Calculated properties

HSE06 gives CeRbS2 (space group R-3m) ([11-20], [0001] shear strain component = +4.5%) a largest on-site spin moment of 0.983 μ_B.
r2SCAN gives As2MnO6 (space group P-31m) (collinear up-up-down state) a largest on-site spin moment of 4.485 μ_B and an energy relative to the solution from a ferromagnetic initial guess of -5.974 meV per Mn atom.
r2SCAN+rVV10 predicts that Cl4MnSr (space group P2/m) (collinear up-up-down state) has a largest on-site spin moment of 4.545 μ_B and an energy relative to the solution from a ferromagnetic initial guess of -0.279 meV per Mn atom.
vdW-DF-cx predicts that Cl6CrInSn (space group P3) ([1-100], [11-20] shear strain component = +3%) has a largest on-site spin moment of 2.776 μ_B.
PBEsol+U gives wurtz-stannite Cu2FeS4Si (parallel spins) a largest on-site spin moment of 3.308 μ_B. Measurements on Cu2FeS4Si (Pmn21) find an ordered moment of 2.9 μB (for Fe, give or take 0.1, at 2 K, by neutron diffraction, on a powder).
r2SCAN+D3(BJ) predicts that C2CuK2O6 (space group Fdd2) (at a pressure of 3 GPa) has a largest on-site spin moment of 0.667 μ_B.
HISS gives Tl2MnFCl3 (space group Immm) (remark: not the ground state) a largest on-site spin moment of 4.405 μ_B.
HSE06 gives CrN5Ti4 (space group I4/mmm) a largest on-site spin moment of 2.630 μ_B.